DFT results

Task: estimate the AM05 result for ZrHf3O8 in P1.
Answer: direction-averaged hole mass m_h (harmonic mean) 1.786 mₑ

Q: What does MACE-MPA-0 (machine-learned potential) give for a free-standing 2D crystal of GaInSe2?
A: The formation energy is -0.57 eV/atom.

Q: What does rev-vdW-DF2 give for a substitutional Ag impurity at the Pt site (AgPt) in orthorhombic platinum monosilicide (25% Ag)?
A: The average DOS within approximately ±0.4 eV of the Fermi level is 0.315 states/eV per atom.

As measured, ReSTe (F-43m) has a volume of 21.11 Å³/atom (296 K, diffraction).
Q: What does rev-vdW-DF2 give for ReSTe in R3m?
A: The atomic volume is 21.0 Å3/atom.